Simulation summary

- MoAlGe in P3212, +1.2% biaxial strain in the (0001) plane: DFT (LDA) mean density of states in a window of roughly ±0.2 eV centred on EF 0.581 states/eV per atom
- BiO2 in P42/mnm, no. 136, initial structure: rutile: DFT (r2SCAN) average volume per atom 15.4 Å^3/atom; vs expt.: BiO2 (P21/m): volume = 23.80 Å³/atom (298 K, diffraction)
- Sr2HfPbO6 in P4/mmm, no. 123: SevenNet-0 (machine-learned potential) (remark: without LO-TO splitting) highest-frequency Γ mode without LO–TO splitting 765 cm-1
- HgZnTe2 in P-4m2, no. 115, -2.25% uniaxial deformation along [110]: PET-OMat-S+D3(BJ) (machine-learned potential) E_strained − E_unstrained 1.216 meV per atom, uniaxial tensile stress (negative in compression) -0.555 GPa
- Si2CGe in Cm, no. 8, (010) in-plane biaxial strain of -1.2%: PET-OMat-S (machine-learned potential) E_strained − E_unstrained 3.562 meV per atom, average in-plane normal stress (+ tensile, − compressive) -3.046 GPa
- CrS3 in Ama2, no. 40: PBE+rVV10L average volume per atom 24.9 Å^3/atom
- TaNbP2 in Pmm2, no. 25, Pmm2 atomic arrangement with 25% mixed pairs: PET-OMAD-S (machine-learned potential) heat of formation -1.07 eV atom⁻¹
- TiVO4 in P-421m, no. 113, -2% uniaxial deformation along [001]: DFT (PBEsol) average transverse strain 0.627 %
- Cs3TiF7 in P4/mbm: DFT (PBE) average volume per atom 21.6 Å^3/atom; vs expt.: volume = 20.60 Å³/atom (diffraction)
- MgY2S4 in P-6m2, on the lattice of MgY2Se4: DFT (PBE) (remark: without LO-TO splitting) highest-frequency Γ mode without LO–TO splitting 368 cm-1
- B2 InTe: DFT (PBE) lattice parameter along the a axis 3.885 Å, density 6.867 g/cm³, ⟨dNN⟩ 3.364 Å; vs expt.: InTe (tetragonal, I4/mcm): density = 6.29 g/cm³
- WAl12 in Im-3, no. 204: DFT (PBE) mean density of states in a window of roughly ±0.4 eV centred on EF 0.325 states/eV per atom